Computed values

NaZnCO3F (P-6m2), at 2 GPa
functional: r2SCAN
calculated E_g: 2.93 eV

GeTi2O6 (C222)
functional: rigid-ion Morse (force field)
G_H: 18.60 GPa
VRH Young's modulus: 52.47 GPa

ordered Zr0.5Ti0.5Ge (Pmmn), at 6 GPa
functional: PBEsol
maximum distance from Ge to its first-shell neighbors: 2.855 angstrom
volume change: -4.410 %

MnAs2O6 (P-31m)
functional: r2SCAN
magnetization M: 0.56 Bohr magnetons per atom

Sc3AlN4 (C2/m)
functional: PBE
calculated smallest valence-to-conduction band gap at the same k-point: 1.359 eV

ZrPtS2Se2 (C2/m), (100) in-plane biaxial strain of +0.5%
functional: PBE+D3(BJ)
cell parameter a: 12.22 angstrom
b: 3.700 angstrom
unit-cell parameter c: 5.974 angstrom
mass per unit volume: 6.691 g cm⁻³
average nearest-neighbor distance: 2.494 angstrom
shortest bond length from Se to its first coordination sphere: 2.559 angstrom

Ag2AuSn (P3m1), (0001) plane strained biaxially by +1.5%, remaining dimensions unchanged
functional: PBEsol
⟨v_F⟩: 10.66 10⁵ m/s
strain energy: 4.997 meV per atom
average in-plane stress (σ_xx + σ_yy)/2 (tensile > 0): 2.706 GPa

CoB (Pnma), at 20 GPa
functional: SCAN
remark: doubtful
electronic density of states near the Fermi level (within about 0.2 eV): 0.132 states/eV per atom

Ru3NiSi8 (Cmmm), at 5 GPa
functional: PBEsol
electronic density of states near the Fermi level (within about 0.4 eV): 0.391 states/eV per atom

LaCrGe3 (P63/mmc)
functional: r2SCAN
electronic density of states near the Fermi level (within about 0.2 eV): 0.417 states/eV per atom
DOS spin polarization near E_F: -4.76 %
highest spin magnetic moment among all atomic sites: 2.090 Bohr magnetons
observed: ordered moment 1.25 μB (hexagonal BaNiO3-type, for Cr)

Sr4Mn6SO16 (Fmm2)
functional: PBE+U
cell parameter a: 13.42 angstrom
b: 13.46 angstrom
unit-cell parameter c: 9.525 angstrom

ordered Si0.5Sn0.5 (P6_3mc)
functional: GFN1-xTB (tight binding)
mean atomic volume: 27.5 Å³ per atom

rutile TiO2 (P42/mnm)
functional: PBEsol
cell parameter a: 4.594 angstrom
unit-cell parameter c: 2.943 angstrom
mass per unit volume: 4.271 g cm⁻³
average nearest-neighbor distance: 1.944 angstrom
shortest bond length from O to its first coordination sphere: 1.944 angstrom
maximum distance from O to its first-shell neighbors: 1.977 angstrom
observed: a = 4.59, c = 2.96 Å (powder, X-ray diffraction), density 4.1 g/cm³ (rutile, powder)

Ga2AlP2Sb (P3m1)
functional: PBE
ΔH_f: -0.31 eV per atom

Ca3PSb (Pmm2)
functional: PBEsol
remark: without LO-TO splitting
ω_max(Γ): 272 cm⁻¹

Sn5C3 (Pmm2)
functional: PBEsol
mean atomic volume: 19.3 Å³ per atom